DFT results

1. BiSbTe3 [R3m], isolated sheet, 3-layer-thick film: HSE06@PBE calculated band-gap energy 0.56 eV
2. SnSi2Ge3 [Cmc21]: DFT (PBE) average volume per atom 24.2 Å³ per atom
3. copper indium oxide CuInO2 [P3m1], (11-20) facet, 3.5 Å thick: MACE-MPA-0 (machine-learned potential) surface formation energy 0.44 J/m²
4. ordered Mg0.5Zn0.5O (0 1 0) surface [Cm], 8.2 Å thick: PET-OMat-S (machine-learned potential) surface formation energy 1.13 J/m²
5. TiSiC2 [P63mc], Sb-for-Si substitution (Sb_Si), 12.5% Sb doping: DFT (PBEsol) calculated largest spacing between adjacent energy levels near the Fermi level 0.952 eV, calculated E_LUMO − E_HOMO 0.000 eV
6. Ti, (0001) surface slab, ≈9-Å-thick layer: DFT (PBEsol) electron work function 4.55 eV
7. orthorhombic PtSi [Pnma], (001) surface, 11.8 Å film: DFT (PBEsol) mean nearest-neighbor separation 2.405 Å, slab thickness between the outermost nuclei 10.81 Å, minimum atomic pair distance r_min 2.368 Å
8. ordered Sn0.5Ge0.5O2 [Pc], Al-for-Ge substitution (Al_Ge), substituted fraction x = 1/4: SCAN net μ_spin per cell 1 μ_B, maximum spin magnetic moment on a single atom 0.459 μ_B
9. Cd2PI [P3m1]: DFT (PBEsol) B0 28 GPa
10. ordered Hf0.2Zr0.8N [C2/m], C-for-N substitution (C_N) (site 2 of 3), substituted fraction x = 1/15: DFT (PBEsol) unit-cell parameter a 5.570 Å, lattice parameter b 16.10 Å, lattice parameter c 3.216 Å, mean dopant–neighbour distance over the 6 closest atoms 2.266 Å, volumetric strain based on volume per atom 0.554 %
11. ordered Ga0.5Al1.5O3 (11-20) surface [R-3], 4.8 Å thick: DFT (PBE) electron affinity χ 3.95 eV
12. niobium arsenide NbAs [I41md], (1 0 0) facet, 6.9 Å thick: HSE06 hybrid DFT electron work function 4.73 eV
13. ilmenite KSbO3 (11-20) surface, 5.5 Å thick: DFT (PBE) calculated band-gap energy 2.43 eV
14. CdHgTe2 [R3m], (11-20) surface, 6.9 Å film: DFT (PBEsol) mean nearest-neighbor separation 2.773 Å, slab thickness between the outermost nuclei 5.009 Å, minimum atomic pair distance r_min 2.758 Å
15. indium gallium zinc oxide InGaZnO4 [R3m]: DFT (PBEsol) unit-cell parameter a 3.313 Å, lattice parameter c 25.75 Å
16. cesium platinum carbide Cs2PtC2 [P-3m1], (11-20) facet, 5.8 Å thick: LAK (remark: doubtful: it includes the strain energy of another functional's geometry) surface formation energy 0.23 J/m²
17. Sn2GeSTe2 (11-20) surface [P3m1], 4.2 Å thick: DFT (PBEsol) mean nearest-neighbor separation 2.680 Å, slab thickness between the outermost nuclei 2.171 Å, minimum atomic pair distance r_min 2.395 Å
18. tantalum tungsten selenide TaW3Se8 [P-6m2], P-for-Se substitution (P_Se) (site 2 of 4), 12.5% P doping: PBE+D3(BJ) (remark: doubtful) electronic DOS in a window of about ±0.4 eV centered on the Fermi energy 0.381 states/eV per atom
19. CoSBr [Pmmn], sheet, 1 layer: rVV10 formation energy per atom -0.53 eV atom⁻¹
20. tin arsenide Sn4As3 [R-3m], (10-11) facet, 7.0 Å thick: r2SCAN meta-GGA (remark: doubtful: it includes the strain energy of another functional's geometry) surface formation energy 0.50 J/m²
21. ordered AlP0.5As0.5 [R3m], Ge-for-Al substitution (Ge_Al) (next to 1 As and 3 P), biaxially strained by +4.5% in the (0001) plane ({111} in cubic notation), substituted fraction 1/14: DFT (PBEsol) unit-cell parameter a 4.119 Å, lattice parameter c 18.81 Å, mean dopant–neighbour distance over the 4 closest atoms 2.533 Å, volumetric strain based on volume per atom -0.377 %
22. Te, (0001) surface slab, ≈12-Å-thick layer: DFT (PBEsol) calculated smallest direct gap 0.534 eV
23. NaMo3Se3 [P63/m], (0001) surface, 11.2 Å film: DFT (PBEsol) surface formation energy 1.08 J/m²
24. zirconium tin sulfide ZrSnS4 [P-3m1], neutral Zr self-interstitial (Zr_i), 24-atom cell, chemical potentials of the pure elements: PBE+D3(BJ) defect formation enthalpy ΔHf -2.36 eV
25. Al4C2Si [R-3m]: PET-OMAD-S (machine-learned potential) formation energy per atom 0.02 eV atom⁻¹
26. ordered Sn0.5Ge0.5Se [P21/m], isolated sheet, 2-layer-thick film: rev-vdW-DF2 (remark: doubtful) cleavage energy 0.42 J/m²
27. wurtzite MgTe (11-20) surface, 13.8 Å thick: r2SCAN meta-GGA surface formation energy 0.35 J/m²
28. CdSiAs2 [R3m]: PET-OMat-S (machine-learned potential) formation energy per atom 0.04 eV atom⁻¹; vs experiment: CdSiAs2 (I-42d): formation enthalpy = -74.5 kJ/mol
29. tantalum nitride TaN [P-6m2], (11-20) facet, 5.8 Å thick: DFT-LDA electron work function 4.61 eV; vs experiment: TaN (phase not stated): work function = 4.3 eV (film, approximate, gate metal)
30. intermetallic ScTaGaAl (1 1 0) surface [Pmm2], 9.4 Å thick: DFT (PBEsol) electronic DOS in a window of about ±0.2 eV centered on the Fermi energy 0.778 states/eV per atom
31. layered LiTiO2 [R-3m], (11-20) surface, 8.6 Å film: DFT-LDA (remark: doubtful: it includes the strain energy of another functional's geometry) surface formation energy 2.08 J/m²
32. low cristobalite (SiO2), (0 0 1) facet, 5.3 Å thick: DFT (PBEsol) calculated smallest direct gap 3.736 eV; vs experiment: bulk SiO2 (P42/mnm): optical gap = 8.75 eV (single crystal, 290 K, optical absorption threshold)